Computed values

SnSiC2 (space group P-4m2) by LDA -> calculated smallest direct gap 2.030 eV
TiPtS3Se, free-standing 2D crystal by PET-OMAD-S (machine-learned potential) -> energy of formation -0.8 eV per atom
orthorhombic Cu5AuSn2 (space group Amm2, No. 38) by PET-OMAD-S (machine-learned potential) (remark: without LO-TO splitting) -> top optical phonon 209 cm⁻¹
wurtzite AlSb (space group P63mc) by RPBE+D3 -> elastic constant C33 113.2 GPa, elastic constant C44 23.46 GPa
MnZnTiO4 (space group Imma), -1.5% uniaxial strain along [001] by SevenNet-0 (machine-learned potential) -> energy relative to the unstrained cell 0.856 meV/atom, uniaxial stress, positive in tension -1.526 GPa
hexagonal IrCu (space group P-6m2, No. 187), +2.25% (0001) biaxial strain by PBE (remark: without LO-TO splitting) -> top optical phonon 242 cm⁻¹
trigonal CdZnSSe (space group P3m1, No. 156), -3% (0001) biaxial strain by PBE -> hole mass (harmonic mean over directions) 0.303 m_e
tetragonal HgClI (space group P-4m2, No. 115), strained +3% in shear between [100] and [001] by PBE+D3(BJ) -> mean electron mass 0.20 electron masses
tetragonal LaAgTi2O6 (space group P4/mmm, No. 123), +2.4% (001) biaxial strain by MACE-MPA-0+D3(BJ) (machine-learned potential) -> energy relative to the unstrained cell 13.07 meV/atom, mean in-plane stress, positive in tension 7.138 GPa
tetragonal SrZrO2Br2 (space group P4mm, No. 99) by PBE+D3(BJ) -> density 5.079 g/cm³, mean distance to the nearest neighbour 2.493 Å, lattice constant a 3.768 Å, lattice constant c 8.534 Å, mean distance from the Sr site to its 4 nearest neighbours 2.488 Å
orthorhombic Zr2Ti2NbN5 (space group Immm, No. 71) by MACE-MPA-0 (machine-learned potential) -> volume 11 Å³ per atom
monoclinic WGeSiO6 (space group P2, No. 3), +3% strain along the [001] axis, no transverse cell relaxation by PBE -> energy relative to the unstrained cell 4.746 meV/atom, uniaxial stress, positive in tension 3.447 GPa
cubic LuH2 by r2SCAN (remark: without LO-TO splitting) -> top optical phonon 1226 cm⁻¹ [measured: highest zone-centre phonon 1200 cm⁻¹ (powder, Raman spectroscopy)]
LiBSe2 (space group P3m1) by PET-OMAD-S (machine-learned potential) (remark: without LO-TO splitting) -> top optical phonon 773 cm⁻¹
SnGeSe2, free-standing 2D crystal, +3% in-plane biaxial strain by HSE06 -> calculated smallest direct gap 1.842 eV
orthorhombic BaI2 (space group Pnma, No. 62) by GLLB-SC -> calculated band gap 5.5 eV